With HSE06+D3, we obtain for CH$_4$ in C2/c, No. 15 a lattice parameter a of 7.244 Å, a b of 3.851 Å, a unit-cell edge length c of 7.122 Å, a density ρ of 0.591 g cm⁻³, an average nearest-neighbor distance ⟨d$_{NN}$⟩ of 1.088 Å and a cell angle beta (conventional cell) of 114.9 deg.
With DFT-r2SCAN, we obtain for Ag2HgGeSe2Te2 in Fmm2 (-3% uniaxial strain along [100]) a lattice parameter a of 8.381 Å, a b of 8.859 Å, a unit-cell edge length c of 12.56 Å, a density ρ of 6.423 g cm⁻³, an average nearest-neighbor distance ⟨d$_{NN}$⟩ of 2.554 Å and a shortest Se–X distance (X in the first shell) of 2.399 Å.
With DFT-r2SCAN, we obtain for AlAgTe$_2$ in Pmn2$_1$, No. 31 (under biaxial strain of +1.6% in the (100) plane) a lattice parameter a of 4.365 Å, a b of 9.062 Å, a unit-cell edge length c of 6.390 Å, a density ρ of 5.125 g cm⁻³, an average nearest-neighbor distance ⟨d$_{NN}$⟩ of 2.631 Å and a shortest Al–X distance (X in the first shell) of 2.527 Å.
With DFT-r2SCAN, we obtain for CsCl-type TlLa in Pm$\bar{3}$m, No. 221 a lattice parameter a of 3.974 Å, a density ρ of 9.081 g cm⁻³, an average nearest-neighbor distance ⟨d$_{NN}$⟩ of 3.442 Å and an average distance from Tl to its 8 nearest neighbors of 3.442 Å. As measured, it has a = 3.92 Å (B2).
Calculations on Ir$_5$Ta in P2/m, No. 10 with DFT-r2SCAN yield a lattice parameter a of 3.885 Å, a b of 3.892 Å, a unit-cell edge length c of 6.133 Å, a density ρ of 21.56 g cm⁻³, an average nearest-neighbor distance ⟨d$_{NN}$⟩ of 2.711 Å and an average distance from Ta to its 12 nearest neighbors of 2.740 Å.
With DFT-r2SCAN, we obtain for ordered Ti$_2$BiSb$_{2.5}$As$_{0.5}$ in Amm2, No. 38 (under biaxial strain of -1.2% in the (010) plane) a lattice parameter a of 5.771 Å, a b of 9.553 Å, a unit-cell edge length c of 9.313 Å, a density ρ of 8.365 g cm⁻³, an average nearest-neighbor distance ⟨d$_{NN}$⟩ of 2.866 Å and a shortest Bi–X distance (X in the first shell) of 2.809 Å.
With DFT-r2SCAN, we obtain for PdIn2 in I4/mcm a lattice parameter a of 6.568 Å, a unit-cell edge length c of 5.702 Å, a density ρ of 9.074 g cm⁻³, an average nearest-neighbor distance ⟨d$_{NN}$⟩ of 2.832 Å, a shortest In–X distance (X in the first shell) of 2.832 Å and a largest In–ligand distance in the first coordination shell of 3.597 Å.
With DFT-r2SCAN, we obtain for FrBr$_2$ in C2/m, No. 12 a lattice parameter a of 7.145 Å, a b of 7.144 Å, a unit-cell edge length c of 11.67 Å, a density ρ of 4.479 g cm⁻³, an average nearest-neighbor distance ⟨d$_{NN}$⟩ of 3.046 Å and a cell angle beta (conventional cell) of 107.7 deg.
With DFT-PBEsol, we obtain for CuGeF$_6$ in P$\bar{1}$, No. 2 a lattice parameter a of 4.873 Å, a b of 5.046 Å, a unit-cell edge length c of 5.172 Å, a density ρ of 4.317 g cm⁻³ and an average nearest-neighbor distance ⟨d$_{NN}$⟩ of 1.825 Å.
Calculations on W$_2$B$_3$ in Imm2, No. 44 with DFT-r2SCAN yield a lattice parameter a of 3.034 Å, a b of 3.082 Å, a unit-cell edge length c of 10.37 Å, a density ρ of 13.70 g cm⁻³ and an average nearest-neighbor distance ⟨d$_{NN}$⟩ of 1.984 Å.
With DFT-PBEsol, we obtain for FeAlSr$_6$O$_2$ in Fm$\bar{3}$m, No. 225 (ε_[111] = -1%, uniaxial) a lattice parameter a of 10.14 Å, a density ρ of 4.086 g cm⁻³, an average nearest-neighbor distance ⟨d$_{NN}$⟩ of 2.741 Å, a shortest Sr–X distance (X in the first shell) of 2.533 Å, a largest Sr–ligand distance in the first coordination shell of 2.535 Å and a mean transverse normal strain of 0.197 %.
Calculations on TaNbCuAl3 in R3m (+2% uniaxial strain along [1-100]) with DFT-r2SCAN yield a lattice parameter a of 5.188 Å, a unit-cell edge length c of 11.85 Å, a density ρ of 7.637 g cm⁻³, an average nearest-neighbor distance ⟨d$_{NN}$⟩ of 2.605 Å, a shortest Ta–X distance (X in the first shell) of 2.874 Å and a largest Ta–ligand distance in the first coordination shell of 3.204 Å.
Calculations on Al$_2$Cd$_3$O$_6$ in I4/mmm, No. 139 (under 6 GPa) with DFT-HSE06 yield a lattice parameter a of 3.600 Å, a density ρ of 6.743 g cm⁻³ and an average nearest-neighbor distance ⟨d$_{NN}$⟩ of 1.921 Å.
Calculations on CaFe2Al3 in P4/mmm with DFT-r2SCAN yield a lattice parameter a of 3.107 Å, a unit-cell edge length c of 10.11 Å, a density ρ of 3.961 g cm⁻³, an average nearest-neighbor distance ⟨d$_{NN}$⟩ of 2.662 Å, a shortest Ca–X distance (X in the first shell) of 3.107 Å and a largest Ca–ligand distance in the first coordination shell of 3.222 Å.
With DFT-r2SCAN, we obtain for Ga$_2$BP$_3$ in Cmc2$_1$, No. 36 (ε_[010] = +1.5%, uniaxial) a lattice parameter a of 10.85 Å, a b of 6.373 Å, a unit-cell edge length c of 5.943 Å, a density ρ of 3.932 g cm⁻³, an average nearest-neighbor distance ⟨d$_{NN}$⟩ of 2.112 Å and a shortest P–X distance (X in the first shell) of 1.989 Å.
Calculations on KPF6 in R-3 with DFT-r2SCAN (remark: doubtful: two programs disagree under PBEsol) yield a lattice parameter a of 7.149 Å.
Calculations on GaMoHf in P4/nmm, No. 129 with DFT-r2SCAN yield a lattice parameter a of 3.756 Å, a unit-cell edge length c of 7.389 Å, a density ρ of 10.96 g cm⁻³, an average nearest-neighbor distance ⟨d$_{NN}$⟩ of 2.701 Å and an average distance from Mo to its 8 nearest neighbors of 2.674 Å.
Calculations on ZnPt$_3$CaSr in R3m, No. 160 (ε_[1$\bar{1}$00] = -1.5%, uniaxial) with DFT-r2SCAN yield a lattice parameter a of 5.567 Å, a unit-cell edge length c of 12.61 Å, a density ρ of 11.35 g cm⁻³, an average nearest-neighbor distance ⟨d$_{NN}$⟩ of 2.787 Å, a shortest Sr–X distance (X in the first shell) of 3.093 Å and a largest Sr–ligand distance in the first coordination shell of 3.407 Å.
With DFT-r2SCAN, we obtain for Ga$_2$ZnAuSr in I$\bar{4}$m2, No. 119 a lattice parameter a of 4.423 Å, a unit-cell edge length c of 10.63 Å, a density ρ of 7.818 g cm⁻³ and an average nearest-neighbor distance ⟨d$_{NN}$⟩ of 2.748 Å.
With r2SCAN+D3(BJ), we obtain for 3R-MoSSe in R3m (at 2 GPa) a lattice parameter a of 3.220 Å, a unit-cell edge length c of 18.41 Å, a density ρ of 6.238 g cm⁻³, an average nearest-neighbor distance ⟨d$_{NN}$⟩ of 2.438 Å, a shortest Se–X distance (X in the first shell) of 2.514 Å and a largest Se–ligand distance in the first coordination shell of 2.514 Å.
Calculations on PdNiAgIn2 in P3m1 with DFT-r2SCAN yield a lattice parameter a of 4.370 Å, a unit-cell edge length c of 5.465 Å, a density ρ of 9.234 g cm⁻³, an average nearest-neighbor distance ⟨d$_{NN}$⟩ of 2.651 Å, a shortest Ag–X distance (X in the first shell) of 2.724 Å and a largest Ag–ligand distance in the first coordination shell of 2.999 Å.
Calculations on Sc$_3$YS$_8$ in P1, No. 1 with DFT-PBEsol yield a lattice parameter a of 4.714 Å, a b of 7.384 Å, a unit-cell edge length c of 8.025 Å, a density ρ of 3.364 g cm⁻³ and an average nearest-neighbor distance ⟨d$_{NN}$⟩ of 2.408 Å.
With DFT-r2SCAN, we obtain for chalcopyrite ZnGeP$_2$ in I$\bar{4}$2d, No. 122 (under biaxial strain of +0.5% in the (110) plane) a lattice parameter a of 5.454 Å, a unit-cell edge length c of 10.78 Å, a density ρ of 4.141 g cm⁻³, an average nearest-neighbor distance ⟨d$_{NN}$⟩ of 2.343 Å, a shortest Zn–X distance (X in the first shell) of 2.363 Å and a largest Zn–ligand distance in the first coordination shell of 2.369 Å. In experiments on unstrained ZnGeP2 (I-42d), the density is 4.12 g/cm³ (single crystal). In experiments on unstrained ZnGeP2 (chalcopyrite, I-42d), a = 5.46, c = 10.76 Å.
Calculations on Al$_2$GaPAs$_2$ in P3m1, No. 156 (under 4 GPa) with DFT-r2SCAN yield a lattice parameter a of 3.905 Å, a unit-cell edge length c of 9.554 Å, a density ρ of 4.008 g cm⁻³, an average nearest-neighbor distance ⟨d$_{NN}$⟩ of 2.376 Å, a shortest Ga–X distance (X in the first shell) of 2.403 Å and a largest Ga–ligand distance in the first coordination shell of 2.413 Å.
Calculations on alpha-Ti with DFT-r2SCAN yield a lattice parameter a of 2.936 Å, a unit-cell edge length c of 4.635 Å, a density ρ of 4.595 g cm⁻³, an average nearest-neighbor distance ⟨d$_{NN}$⟩ of 2.871 Å and an average distance from Ti to its 12 nearest neighbors of 2.904 Å. Experimentally, Ti (P63/mmc) has a = 2.95, c = 4.683 Å (α, hcp) and a density of 4.5 g/cm³ (298 K).
Calculations on Ta3N5 in Cmcm (+2.25% biaxial strain in the (010) plane) with DFT-r2SCAN yield a lattice parameter a of 3.960 Å, a b of 10.07 Å, a unit-cell edge length c of 10.53 Å, a density ρ of 9.691 g cm⁻³, an average nearest-neighbor distance ⟨d$_{NN}$⟩ of 2.004 Å and a shortest N–X distance (X in the first shell) of 1.941 Å. Experiment gives Ta3N5 (Cmcm) a = 3.893, b = 10.264, c = 10.264 Å (diffraction, on the paper's own axes). Experiment gives unstrained Ta3N5 (Cmcm) a density of 9.85 g/cm³.
With r2SCAN+D3(BJ), we obtain for GaAlMg$_3$Se$_6$ in R3m, No. 160 (ε_[1$\bar{1}$00] = -1.5%, uniaxial) a lattice parameter a of 3.939 Å, a unit-cell edge length c of 58.17 Å, a density ρ of 4.058 g cm⁻³, an average nearest-neighbor distance ⟨d$_{NN}$⟩ of 2.498 Å, a shortest Al–X distance (X in the first shell) of 2.584 Å and a largest Al–ligand distance in the first coordination shell of 2.680 Å.
With r2SCAN+D3(BJ), we obtain for HfZrSe3Te in P3m1 (-1.5% uniaxial strain along [1-100]) a lattice parameter a of 3.772 Å, a unit-cell edge length c of 12.77 Å, a density ρ of 6.633 g cm⁻³, an average nearest-neighbor distance ⟨d$_{NN}$⟩ of 2.701 Å, a shortest Se–X distance (X in the first shell) of 2.658 Å and a largest Se–ligand distance in the first coordination shell of 2.681 Å.
Calculations on ordered CsBa$_{0.25}$Sr$_{0.75}$Bi in I$\bar{4}$2m, No. 121 with DFT-HSE06 yield a lattice parameter a of 8.307 Å, a unit-cell edge length c of 18.09 Å, a density ρ of 4.703 g cm⁻³, an average nearest-neighbor distance ⟨d$_{NN}$⟩ of 3.578 Å, a shortest Ba–X distance (X in the first shell) of 3.496 Å and a largest Ba–ligand distance in the first coordination shell of 3.496 Å.
With DFT-r2SCAN, we obtain for In$_2$AgZr in P4/mmm, No. 123 a lattice parameter a of 4.429 Å, a unit-cell edge length c of 4.234 Å, a density ρ of 8.570 g cm⁻³ and an average nearest-neighbor distance ⟨d$_{NN}$⟩ of 3.064 Å.
With DFT-r2SCAN, we obtain for Ru$_3$Ta in Pm$\bar{3}$m, No. 221 a lattice parameter a of 3.872 Å, a density ρ of 13.85 g cm⁻³ and an average nearest-neighbor distance ⟨d$_{NN}$⟩ of 2.738 Å.
With r2SCAN+D3(BJ), we obtain for AgHSe in Aem2, No. 39 (under biaxial strain of +2% in the (100) plane) a lattice parameter a of 6.640 Å, a b of 6.069 Å, a unit-cell edge length c of 6.078 Å, a density ρ of 5.094 g cm⁻³, an average nearest-neighbor distance ⟨d$_{NN}$⟩ of 1.816 Å and a shortest H–X distance (X in the first shell) of 1.471 Å.